[GFN1-xTB (tight binding)] wurtzite aluminum arsenide (space group P63mc, No. 186): energy relative to zinc blende = -0.56 meV/atom
[PBE] orthorhombic Zr2HfSiO8 (space group Pmmm, No. 47), at 7.5 GPa: hole eff. mass (directional harmonic avg.) = 2.450 mₑ
[PBE] monoclinic VTaO5 (space group P2/m, No. 10), (001) plane strained biaxially by +3% (remark: doubtful): electron effective mass m* = 1.33 mₑ
[PET-MAD-S 1.6 (machine-learned potential)] zinc-blende yttrium mononitride: enthalpy of formation = -1.71 eV atom⁻¹; vs observed: YN (fcc, Fm-3m): formation enthalpy = -1.55 eV/atom (298 K)
[optB86b-vdW] Sn (space group Pm-3m), at 2 GPa: DOS within ~0.2 eV of EF = 0.555 states/eV per atom, ⟨vF⟩ = 13.27 10⁵ m/s
[PBE] cubic Sn5C3 (space group P-43m, No. 215) (remark: without LO-TO splitting): top zone-centre optical mode = 455 cm-1
[HSE06@PBE] tetragonal SrPbLi2H6 (space group P4/mmm, No. 123): theoretical direct band gap = 3.224 eV
[PET-OMAD-S (machine-learned potential)] CaCdZn (space group Ima2), +3% biaxial strain in the (001) plane: volume per atom = 23.3 Å^3/atom
[PBEsol] Ge3N4 (space group I-43d), at 15 GPa: theoretical band-gap energy = 2.65 eV
[LAK] GeAs2S2Te2 (space group I-4m2): DOS within ~0.2 eV of EF = 0.322 states/eV per atom
[PBEsol] monoclinic Al2In2S5O (space group C2, No. 5), uniaxial strain ε = +1% along [100]: lattice parameter a = 10.84 Å, lattice parameter b = 6.092 Å, lattice parameter c = 6.423 Å, calculated density = 4.288 g/cm3, average nearest-neighbor distance = 2.252 Å, minimum first-shell distance around Al = 2.042 Å
[PBE] titania(B) (space group C2/m, No. 12), at 2 GPa (remark: without LO-TO splitting): top zone-centre optical mode = 827 cm-1; vs observed: TiO2 (C2/m): highest zone-centre phonon = 857 cm⁻¹ (nanostructure, Raman spectroscopy)
[PBEsol] orthorhombic Li4Mg2SiSn (space group Cmm2, No. 35), uniaxial strain ε = +2% along [001]: strain-induced change in total energy = 0.833 meV/atom, uniaxial tensile stress (negative in compression) = 0.830 GPa
[vdW-DF] orthorhombic Ni3CoSi8 (space group Cmmm, No. 65), uniaxial strain ε = -1.5% along [001]: DOS within ~0.4 eV of EF = 0.216 states/eV per atom
[PBE] rhombohedral Sn2CdCaO6 (space group R3, No. 146): enthalpy of formation = -1.85 eV atom⁻¹
[rVV10] orthorhombic AlB3N2Sb2 (space group Pmm2, No. 25): enthalpy of formation = 0.19 eV atom⁻¹
[GLLB-SC] trigonal Al2Sc3BN6 (space group P3m1, No. 156): theoretical direct band gap = 4.640 eV
[PBE+rVV10L] trigonal Pb3SiGe4 (space group P3m1, No. 156), under uniaxial strain of +1.5% in the [1-100] direction, other dimensions fixed: theoretical band-gap energy = 0.00 eV
[PBE+U] orthorhombic ZrFeKF7 (space group Cmcm, No. 63): magnetization M = 0.40 μ_B/atom
[r2SCAN] indium(III) antimonide-I, (001) plane strained biaxially by -1.5%: calculated density = 5.656 g/cm3, average nearest-neighbor distance = 2.826 Å, minimum first-shell distance around Sb = 2.826 Å, longest Sb–neighbour distance in the first coordination sphere = 2.826 Å, perpendicular strain ε⊥ along the (001) normal = 1.492 %; vs observed: unstrained InSb (F-43m): density = 5.78 g/cm³ (300 K)
[WC] zirconium nitride chloride, 2D sheet, strained -2.4% along both in-plane axes: strain-induced change in total energy = 16.31 meV/atom, average in-plane stress (tensile positive) = -4.629 N/m
[SCAN] HfZr3Si4O4 (space group I4mm): DOS within ~0.4 eV of EF = 0.108 states/eV per atom
[r2SCAN] Rb12IClBr10 (space group C2/m), at 4.5 GPa (remark: doubtful): hole eff. mass (directional harmonic avg.) = 1.087 mₑ
[PBEsol] orthorhombic CoLi2Cl4 (space group Cmmm, No. 65), uniaxial strain ε = +1.6% along [100]: lowest ω_opt(Γ) (< 0 if imaginary) = 87.21 cm-1